N2H4* decomposition to 2 NH2* on the (0001) surface of ruthenium already carrying 1.9 cyclopentadienyl (Cp) groups per square nanometer, A = 1.59 nm²
functional: harmonic transition-state theory on optB88-vdW//rev-vdW-DF2
remark: the same calculation in rev-vdW-DF2 missed its lab check on clean surfaces' barriers; any barrier to entering the layer is left out
log10 of the reactive sticking probability at 300 °C, assuming no blocking by the layer: 0.0

amorphous InGaZnO4, In atom (bonded to 6 O; 3.71 Å from the defect) at interstitial H (charge +1; as a hydroxyl; nearest metals In at 2.5 Å, In at 2.7 Å, Ga at 2.7 Å, Ga at 2.9 Å and In at 3.1 Å)
functional: LAK on r²SCAN geometries
remark: such values missed their lab check, which had only other elements; a learned potential made the glass
¹¹⁵In C_Q: 214 MHz

intermediate complex in the ligand exchange AlF3 + Al(C2H5)3 → Al(C2H5)F2 + Al(C2H5)2F in the gas phase, on the singlet surface, new bonds made with the old ones still present
functional: ωB97X-D3(BJ)
r_Al–F (bond formed during the reaction): 1.84 Å
Mayer bond order (MBO) of the Al–F bond created during the reaction: 0.53

thermal ALD of Ni2Si on Ni-terminated δ-Ni2Si(100) (axes b < a < c) from Ni(CO)4, then SiCl4, then H2, doses: 10 Pa for 2 s then 100 Pa for 10 s then 100 Pa for 10 s, with 5 s purges
functional: a mean-field microkinetic model on r²SCAN+rVV10//rev-vdW-DF2 (worse than guessing on published processes)
remark: this model missed its lab check; growth from the precursor alone may be false; the model has no sink for the precursor's carbon, so any that stays limits growth; unlimited, CVD-like growth from an endless supply of gas, off the film's composition, with solid C favoured
net growth per cycle (GPC) of Ni at 400 °C: 160000 atoms/nm²
net growth per cycle (GPC) of Si at 400 °C: 1.8 atoms/nm²

alpha-Al2O3 (0001) after chlorination, with 5.1 singly coordinated Cl and 5.1 bridging OH per nm², etch step *AlCl + *O + HF(g) + H2O(g) → *AlCl-F + *O-H + H2O(g) (HF splitting its H-F bond over AlCl and O, with H2O as the proton's relay), in-plane cell area of 1.37 nm²
functional: rev-vdW-DF2//r²SCAN+rVV10
remark: not checked against measurements
coadsorption energy E_coads of both reactant molecules (negative = bound): -1.24 eV
ΣE(isolated products) − ΣE(isolated reactants): -0.54 eV
ΔE (separated reactants → adsorbed products): -1.53 eV
E_des of the gaseous product: 0.99 eV

dual cation-doped m-Hf0.5Zr0.5O2 (P21/c) with Gd on 6.25% and Ce on 3.12% of cation sites and charge-compensating vacancies on 1.56% of O sites, zero pressure, one Zr15Hf14Gd2CeO63 SQS
functional: HSE06 on r²SCAN+rVV10 geometries
remark: not checked against measurements; 4f levels left out
theoretical band gap Eg (counting any defect levels): 3.78 eV

tellurium–cesium neutral-atom pair in isolation, lowest-energy state found, with respect to the isolated atoms
functional: scalar-relativistic MP2
remark: not checked against measurements
interatomic potential at 0.8 Å: 809.4 eV
interatomic potential at 0.9 Å: 521.1 eV
interatomic potential at 1 Å: 339.8 eV
interatomic potential at 1.1 Å: 228.7 eV
interatomic potential at 1.2 Å: 157.8 eV
interatomic potential at 1.3 Å: 110.9 eV

(111) surface of TiN with a full oxygen overlayer where the next nitrogen layer would lie and hydrogen on every third oxygen atom, C atom (in C6H16N, which has no bond to the surface; bonded to 3 H and C; one of 3 alike) of reacted NEt3 (turned into C6H16N (with H from the slab, with no bond to the surface)), coverage 1.08 × 10¹⁴ cm⁻²
functional: r²SCAN ΔSCF on r²SCAN+rVV10 geometries
remark: its lab check passed, but had no case like this; an idealized termination; other products may be lower; the hole is probably overscreened in this small cell; a charge-transfer final state, so the main line may lie higher
carbon 1s electron binding energy below the Fermi level after calibration against a single experimental peak: 286.53 eV

180° domain wall on the (10-10) plane in wurtzite CuBr, (10-10) inversion domain boundary, IDB* structure, εxx = εyy = +3% with z ∥ c
functional: LDA on r²SCAN+rVV10 geometries
remark: not checked against measurements
domain wall energy: 25.9 mJ/m²
DW migration barrier (whole wall, one step): 75.6 mJ/m²

amorphous In-Zn oxide (In:Zn = 1:1), Zn atom (neighbours O at 1.93, 1.95 and 1.97 Å; nearest metal Zn at 2.74 Å; 1.89 Å from the defect) at an O vacancy (charge +1; the missing O was bonded to 1 In and 2 Zn; nearest metals Zn at 1.7 Å, Zn at 1.9 Å, In at 2.1 Å, Zn at 3.4 Å and Zn at 3.5 Å)
functional: LAK on r²SCAN geometries
remark: a learned potential made the glass; this form is never the stable one in HSE06
integrated s spin density within the atom's PAW sphere: 0.024 electrons
on-site p spin magnetisation within the PAW radius: 0.037 electrons
l = 2 spin population in the atom's PAW augmentation sphere: 0.005 electrons

Cr-doped, O-deficient tetragonal ZrO2 (P42/nmc) with Cr on 12.5% of cation sites and compensating vacancies on 3.12% of O sites, zero pressure, one Zr28Cr4O62 SQS
functional: r²SCAN+rVV10
remark: the tetragonal cell is distorted, and is tetragonal only on average
average Born effective charge of Cr: 3.35 e
average Born effective charge of Zr: 5.36 e
average Born effective charge of O: -2.63 e

dissociative ionization of gaseous OAc by electron impact to give CO2 + CH3⁺ + 2 e⁻, parent molecule: the neutral radical of the acetato ligand
functional: PBE0-D3(BJ)//ωB97X-D3(BJ)
remark: not checked against measurements
0 K thermochemical threshold energy: 9.55 eV

m-Hf0.5Zr0.5O2 (P21/c), lattice-matched to the polar phase's (001) plane under 0% biaxial strain, own minimum-energy orientation, cation disorder from a single Hf16Zr16O64 SQS
functional: r²SCAN+rVV10
remark: not checked against measurements
min(apc, bpc, cpc): 5.040 Å
intermediate pseudo-cubic cell parameter: 5.250 Å
pseudocubic long-axis length: 5.259 Å

the gas-phase dissociation SnCl2(OiPr)⁻ → SnCl(OiPr)⁻ + Cl
functional: ωB97M-V//ωB97X-D3(BJ)
remark: not checked against measurements
ΔE of dissociation at 0 K: 4.55 eV

the reaction RhCp(CO)2* → RhCp(CO)* + CO* on Si-terminated MnP-type RhSi(011) (axes b < a < c)
functional: harmonic transition-state theory on r²SCAN+rVV10//rev-vdW-DF2
remark: the same calculation in rev-vdW-DF2 missed its lab check on barriers; the barrier may be too low, as DFT didn't follow the whole path
log10 of the forward rate constant in s⁻¹ at 200 °C: 8.4
log10 of the forward rate constant in s⁻¹ at 300 °C: 9.3
log10 of the forward rate constant in s⁻¹ at 400 °C: 9.9
log10 of the site-normalized backward rate constant in s⁻¹ at unit coverages, 300 °C: 2.8
log10 of the reactive sticking coefficient at 300 °C: 0.0

In (I4/mmm), r²SCAN geometry
functional: LAK
(ρ₀λ)_a, constant mean free path: 7.53 ×10⁻¹⁶ Ω m²
product of bulk resistivity and electron mean free path for current along c, with constant mean free path: 6.87 ×10⁻¹⁶ Ω m²
ρλ product (constant mean free path, from the direction-averaged conductivity): 7.29 ×10⁻¹⁶ Ω m²

Zr segregant at the Ta-terminated Cu(111)/WC-type TaN(0001) coincidence interface, one solute atom per 0.66 nm², with TaN strained -0.6% and -0.6% to fit a 4:3 surface-cell match at 30° rotation
functional: PBEsol
remark: the same calculation in r2SCAN missed its lab check; an idealized interface, with no sites tried inside the TaN; the conductor would break within itself first
change in Griffith work of interfacial separation per solute atom (Rice-Wang, negative if embrittling), solute on the TaN fracture surface: 0.20 eV

SiBr2Cl(ads) → SiBr2(ads) + Cl(ads) on Si-terminated TaSi2(10-12)
functional: rev-vdW-DF2
r(Cl···Si) of the scissile bond in the transition structure: 2.65 Å
transition-state imaginary-mode wavenumber with immobile slab atoms, sign dropped: 30 cm^-1
net Bader charge of the adsorbate at the transition state: -0.72 e
ZPE correction to the forward barrier: -0.01 eV

reaction HCl* → Cl* + H* on Si-terminated TiSi(210) (axes b < c < a)
functional: rev-vdW-DF2
remark: this method missed its lab check; the saddle is mainly another motion than the bond's breaking
activation energy (Ea) relative to the adsorbed reactant state: 0.01 eV
transition-state energy relative to the gas-phase reactant: -0.46 eV

Ru at the Σ3 (111)[1-10] symmetric tilt grain boundary in bcc Mo, substituting for Mo, 5.82 solute atoms per nm²
functional: r²SCAN + Landauer transport
remark: this method missed its lab check on pure metals' clean boundaries; may not be converged
change in specific resistance relative to the clean grain boundary: 0.462 fΩ m²
resistance-area product: 1.25 fΩ m²
electron reflection coefficient R (mean): 60.2 %
Landauer conductance per unit area: 0.4821 ×10¹⁵ S/m²

F adatom on clean m-HfO2(-111), coverage of 0.76 × 10¹⁴ cm⁻²
functional: r²SCAN+rVV10
remark: not checked against measurements
adsorption energy, negative when adsorption is favourable: -3.22 eV
E_ads (vs. ½ F2): -2.35 eV

dication [In(C5H7O2)(H2O)4]²⁺ in water, octahedral, singlet, ligand bound by 2 carbonyl O; ligand, in any protonation state: acetylacetonate
functional: B3LYP-D4/C-PCM with no outer waters
remark: a structure keeps a stray imaginary mode
r(O–H) for the most positive H: 0.974 Å
ZPVE: 552.3 kJ mol⁻¹
coordination number of indium: 6

C2H5(a) → C2H4(a) + H(a) on the Ni(111) facet
functional: harmonic transition-state theory on RPBE//rev-vdW-DF2
log10 of the forward rate constant in s⁻¹ at 200 °C: 9.6
log10 of the forward rate constant in s⁻¹ at 300 °C: 10.1
log10 of the forward rate constant in s⁻¹ at 400 °C: 10.5
log10 of the site-normalized backward rate constant in s⁻¹ at unit coverages, 300 °C: 8.2

NiAl (401) (Pm-3m), unreconstructed stepped surface with Al-terminated (100) terraces, edge termination ranked second in stability by PBEsol at midpoint chemical potentials, minimum coordination number 6 (on Al), Al-enriched by 0.5 atoms per period vs. bulk and terraces
functional: r²SCAN+rVV10 on rescaled PBEsol geometries
remark: not checked against measurements
work function Φ: 4.20 eV
expt.: NiAl (CsCl structure (B2), Pm-3m): work function = 4.81 eV ((110) face, photoemission low-energy cutoff)

beta-Si3N4 (P6_3/m), Ag_Si center, charge -3, atom: Si with 4 N at 1.62 to 1.77 Å, 3.0 Å from the defect
functional: r²SCAN
ground-state Bader charge of Si: 3.08 e
defect-induced change in the Bader charge on silicon: 0.00 e

a Si dangling bond (backed by two Ge and one O) with added Br near the interface of HfO2/SiO2 on Si0.75Ge0.25(001) strained to Si, 0.4 Å into the Si0.75Ge0.25 from interface 4, the lower (001) face of Si0.75Ge0.25 against SiO2
functional: HSE06
remark: one site in one model
total spin magnetic moment (q = 0): 0.00 μB
nearest-neighbour distance of the Br atom (Br–Si), q = 0: 2.227 Å
atomic charge of Br in the intrinsic atomic orbital basis, charge state 0: -0.21 e

wurtzite AlN doped with 33.3% Sb on the cation sites, zero pressure, one Al32Sb16N48 SQS
functional: LDA
remark: the same calculation in r2SCAN+rVV10 missed its lab check; the gap is narrow, which makes responses unsure; linear only in small fields; functionals disagree widely
electromechanical coupling coefficient k_t²: 2.2 %

SiC (P63mc), slip by 1/3[2-1-10] on (0001), 4H polytype, in the shuffle set, with 10×10²⁰ free holes per cm³
functional: r²SCAN
remark: not checked against measurements
γus (normal and lateral relaxation): 3946 mJ/m²
fractional slip displacement at the energy maximum, with lateral as well as normal relaxation: 0.5

fourth transition state in the aqueous cleavage of the Si-N bond of Si(NH2)(OH)2-NHSiH3 (a cluster model of silicon nitride) by water, 3 further explicit waters, in pure water, associative path; at this point: Si-N breaks
functional: ωB97M-V/SMD//B3LYP-D4
Si-N Wiberg bond order (bond to the leaving group): 0.23
IAO partial charge of the central Si: 1.82 e
intrinsic atomic orbital (IAO) charge of the departing nitrogen: -0.97 e

NiSi2 (Fm-3m), randomly placed interstitial H atoms, 12.1 per 100 lattice sites
functional: PBEsol
remark: many defects may have changed form on relaxing; not fully relaxed
g(EF), electronic density of states per atom at the Fermi level: 0.27 states/(eV atom)

diamond cubic Si (Fd-3m), interstitial Ge, charge +1, spin 1/2, about C3v symmetry, nucleus: Si with 4 Si at 2.35 to 2.38 Å, 5.09 Å from the atom with the most spin
functional: PBEsol on HSE06 geometries
remark: this charge is never the stable one; probably depends on the cell's size; rough, as it's sensitive to the k-mesh; the isotropic part lacks core polarization
isotropic part of the ²⁹Si hyperfine tensor: -10.9 MHz
²⁹Si dipolar hyperfine coupling T (A∥ = a_iso + 2T): -2.33 MHz

the aqueous cleavage of the Si-C bond of SiF3-CH2SiH3 (a cluster model of SiC or SiCO) by OH⁻, 3 further explicit waters, etchant at 1 mol/L, associative path
functional: LC-ωPBE-D3(BJ)/SMD//B3LYP-D4
remark: this method missed its lab check; no saddle was found, so a constrained structure stands in for it
Gibbs energy of activation for TS1 measured from the separated reactants (Si-O formation and H transfer, 25 °C): 38.8 kJ mol⁻¹